DFT results

PBEsol run on C4H10Cl2N6O4Zn (space group P21/c, no. 14), at p = 4 GPa finished: volume per atom = 8.9 A^3/atom [measured: C4H10Cl2N6O4Zn (P21/c) at ambient pressure: volume = 10.23 Å³/atom (diffraction)]
r2SCAN+D3(BJ) run on C4HN5 (space group P21/c), +0.8% biaxial strain in the (010) plane finished: volume per atom = 12.3 A^3/atom [measured: unstrained C4HN5 (P21/c): volume = 12.72 Å³/atom (200 K, diffraction)]
LDA run on Co2NiPd (space group P4/nmm, no. 129) finished: volume per atom = 11.2 A^3/atom
HSE06 run on Si4Ge3Sn (space group Amm2), at 4 GPa finished: volume per atom = 21.7 A^3/atom